PET-OMat-S (machine-learned potential) run on Mg2CrMoO8 in Amm2 finished: average volume per atom = 13.2 A^3/atom
GGA-PBEsol run on GeSiCSn in P3m1, -2% biaxial strain parallel to (0001) finished: N(E) within ~0.2 eV of EF = 0.089 states/eV per atom, ΔE vs. the undeformed cell = 11.77 meV/atom, average in-plane stress (tensile positive) = -5.183 GPa
GGA-PBE run on GeSi2O6 in C2, +2% biaxial strain in the (001) plane finished: electron effective mass m* = 0.55 m₀
revTPSS run on WTiO4 in I-4m2 finished: N(E) within ~0.2 eV of EF = 0.300 states/eV per atom
GGA-PBEsol run on W-Nb compound WNb6 in Fmmm, -2.4% axial strain in the [100] direction finished: length of lattice vector a = 3.167 Å, unit-cell parameter b = 4.602 Å, unit-cell parameter c = 32.70 Å, theoretical density = 10.33 g/cm^3, average distance from each atom to its closest neighbor = 2.775 Å, shortest center-to-vertex distance in the W coordination polyhedron = 2.751 Å
GGA-PBE run on K2CdSe2O6 in R-3m, +1% biaxial strain parallel to (0001) finished: theoretical VBM–CBM gap = 3.38 eV [experiment: unstrained K2CdSe2O6 (R-3m): band gap 4.77 eV (powder, UV-vis diffuse reflectance)]
SevenNet-l3i5 (machine-learned potential) run on In3Cu5O4 in Pm (remark: doubtful: it relaxed to a cell whose proportions differ from the given one's by over 8%) finished: average volume per atom = 16.3 A^3/atom
PET-OMat-S (machine-learned potential) run on Mn-Fe compound Mn2Fe3 in Fmmm, -2.4% axial strain in the [010] direction finished: average volume per atom = 11.2 A^3/atom